crystal; symmetry; case; functional; remark; result; measured
Ta2NbC3; Immm; -; MACE-MPA-0 (machine-learned potential); -; wavenumber of the lowest-lying optical phonon at the Brillouin zone centre (negative if imaginary) 102.3 cm-1; -
YGaO3; P3m1; -; MACE-MPA-0+D3(BJ) (machine-learned potential); -; wavenumber of the lowest-lying optical phonon at the Brillouin zone centre (negative if imaginary) 103.2 cm-1; -
SrCaCd4P4; C2/m; -; DFT-PBEsol; -; wavenumber of the lowest-lying optical phonon at the Brillouin zone centre (negative if imaginary) 59.01 cm-1; -
MgBr2 (magnesium dibromide); -; nanosheet; PW91; -; wavenumber of the lowest-lying optical phonon at the Brillouin zone centre (negative if imaginary) 87.03 cm-1; -
TaInAs; C2; -; PET-OMat-S (machine-learned potential); -; wavenumber of the lowest-lying optical phonon at the Brillouin zone centre (negative if imaginary) 49.98 cm-1; -
Au4CuAl5; P-6m2; -; MACE-MPA-0 (machine-learned potential); doubtful: it relaxed to a cell whose proportions differ from the given one's by over 8%; wavenumber of the lowest-lying optical phonon at the Brillouin zone centre (negative if imaginary) 29.99 cm-1; -
NaCa2Nb3O10; P4/mmm; -; DFT-PBE; -; wavenumber of the lowest-lying optical phonon at the Brillouin zone centre (negative if imaginary) -136.7 cm-1; -
SiGe; P-3m1; +0.8% biaxial strain in the (11-20) plane; BLYP; -; wavenumber of the lowest-lying optical phonon at the Brillouin zone centre (negative if imaginary) 87.01 cm-1; -
LaB6 (lanthanum hexaboride); Pm-3m; on the lattice of SrB6; DFT-PBEsol; -; wavenumber of the lowest-lying optical phonon at the Brillouin zone centre (negative if imaginary) 172.3 cm-1; -
HfTiZr2O8; Immm; on the lattice of HfTiGe2O8; PET-OMAD-S (machine-learned potential); -; wavenumber of the lowest-lying optical phonon at the Brillouin zone centre (negative if imaginary) -185.0 cm-1; -
anatase titanium(IV) oxide; I41/amd; +0.5% uniaxial strain along [110]; DFT-PBE; -; "wavenumber of the lowest-lying optical phonon at the Brillouin zone centre (negative if imaginary) 114.7 cm-1; mean high-frequency relative permittivity 6.722; orientationally averaged refractive index in the long-wavelength limit 2.593"; unstrained TiO2 (anatase, I41/amd): electronic permittivity = 6.25 (at 600 nm), refractive index = 2.55 (in air)
Zr2GeSiS2; P-4m2; -; PET-OMat-S (machine-learned potential); -; wavenumber of the lowest-lying optical phonon at the Brillouin zone centre (negative if imaginary) 126.5 cm-1; -
InGa4As5; Imm2; -; GFN1-xTB (tight binding); -; wavenumber of the lowest-lying optical phonon at the Brillouin zone centre (negative if imaginary) 35.47 cm-1; -
Al2NP; P3m1; at 5 GPa; PET-OMat-S (machine-learned potential); -; wavenumber of the lowest-lying optical phonon at the Brillouin zone centre (negative if imaginary) 152.7 cm-1; -
Pb2TaSnO6; P4/mmm; -; MACE-MPA-0 (machine-learned potential); -; wavenumber of the lowest-lying optical phonon at the Brillouin zone centre (negative if imaginary) -117.1 cm-1; -
Hg3Se2Te; P3m1; -; Stillinger-Weber (force field); -; wavenumber of the lowest-lying optical phonon at the Brillouin zone centre (negative if imaginary) 20.11 cm-1; -
PbZn3S4; P3m1; -; MACE-MPA-0 (machine-learned potential); -; wavenumber of the lowest-lying optical phonon at the Brillouin zone centre (negative if imaginary) 14.04 cm-1; -
ScBi2SbS6; R3m; -; PET-OMAD-S+D3(BJ) (machine-learned potential); -; wavenumber of the lowest-lying optical phonon at the Brillouin zone centre (negative if imaginary) 25.95 cm-1; -
HfSSe; -; sheet, +0.8% biaxial strain in its plane; DFT-PBE; -; wavenumber of the lowest-lying optical phonon at the Brillouin zone centre (negative if imaginary) 106.4 cm-1; -
Al3Ga3P2As4; Cm; -; PET-OMat-S (machine-learned potential); -; wavenumber of the lowest-lying optical phonon at the Brillouin zone centre (negative if imaginary) 66.33 cm-1; -
CaF2; P42/mnm; -; DFT-PBE; -; "wavenumber of the lowest-lying optical phonon at the Brillouin zone centre (negative if imaginary) 58.55 cm-1; mean high-frequency relative permittivity 2.075; orientationally averaged refractive index in the long-wavelength limit 1.441; double refraction (n_e − n_o) 0.035"; "CaF2 (Fm-3m): size of the birefringence = 0.0025 (evaporated film, from columnar microstructure, optic axis normal to film); CaF2 (fluorite, Fm-3m): electronic permittivity = 2.05 (300 K, FT-IR reflectivity and transmittance with Lorentz fit); CaF2 (fluorspar, Fm-3m): refractive index = 1.434 (at 589 nm)"
Ca2SrTi3O9; Amm2; -; SevenNet-0 (machine-learned potential); -; wavenumber of the lowest-lying optical phonon at the Brillouin zone centre (negative if imaginary) 72.10 cm-1; -
1T-platinum(IV) selenide; P-3m1; -; r2SCAN+rVV10; doubtful: it relaxed to a cell whose proportions differ from the given one's by over 8%; wavenumber of the lowest-lying optical phonon at the Brillouin zone centre (negative if imaginary) 175.5 cm-1; -
MoS2; -; sheet; GFN1-xTB (tight binding); -; wavenumber of the lowest-lying optical phonon at the Brillouin zone centre (negative if imaginary) 241.9 cm-1; -
Mo2CrN3; R-3; -; MACE-MPA-0 (machine-learned potential); -; wavenumber of the lowest-lying optical phonon at the Brillouin zone centre (negative if imaginary) 99.02 cm-1; -
CuCd2ZnO4; Pm; -; SevenNet-0 (machine-learned potential); -; wavenumber of the lowest-lying optical phonon at the Brillouin zone centre (negative if imaginary) 54.75 cm-1; -
BeSO4 (anhydrous beryllium sulfate); I-4; -2% uniaxial strain along [110]; DFT-PBEsol; -; "wavenumber of the lowest-lying optical phonon at the Brillouin zone centre (negative if imaginary) 172.4 cm-1; mean high-frequency relative permittivity 2.439; orientationally averaged refractive index in the long-wavelength limit 1.562"; -
Ga3As2Sb; P3m1; -; SevenNet-l3i5 (machine-learned potential); -; wavenumber of the lowest-lying optical phonon at the Brillouin zone centre (negative if imaginary) 47.83 cm-1; -
Hf2ZrSe6; P-3m1; +0.8% biaxial strain in the (0001) plane; PBE+D3(BJ); -; wavenumber of the lowest-lying optical phonon at the Brillouin zone centre (negative if imaginary) 20.94 cm-1; -
Mg4SiGe; R-3m; +1.6% biaxial strain in the (0001) plane; DFT (LDA); doubtful; wavenumber of the lowest-lying optical phonon at the Brillouin zone centre (negative if imaginary) 87.47 cm-1; -
HfTiSi2O8; I-4m2; on the lattice of HfZrSi2O8; DFT-PBE; -; "wavenumber of the lowest-lying optical phonon at the Brillouin zone centre (negative if imaginary) 156.6 cm-1; mean high-frequency relative permittivity 4.995"; -
Sc4Te3; R-3m; -; PET-OMat-S (machine-learned potential); -; wavenumber of the lowest-lying optical phonon at the Brillouin zone centre (negative if imaginary) 61.28 cm-1; -